r2SCAN gives LiCu2O2 (space group Cmmm) a formation energy from the elements of -1.1 eV/atom. Measurements on LiCu2O2 (Pnma) find a formation enthalpy of -555.8 kJ/mol, or -1.152 eV/atom (powder, 298 K, HCl solution calorimetry at room temperature).
r2SCAN predicts that the copper chromium oxide CuCrO<sub>4</sub> (space group No. 63) has a mass density of 4.28 g/cm³ and a crystal binding energy relative to isolated atoms of 4.56 eV/atom.
r2SCAN+rVV10 predicts that BaSrBiS4 (space group P21) has a volume of 28 Å³ per atom.
r2SCAN predicts that intermetallic PdBi (space group No. 194) has a mass density of 11.57 g/cm³, a crystal binding energy relative to isolated atoms of 3.49 eV/atom and a density of states at the Fermi level of 0.42 per eV per atom. Measurements on it find a density of 11.88 g/cm³ (sobolevskite, X-ray density).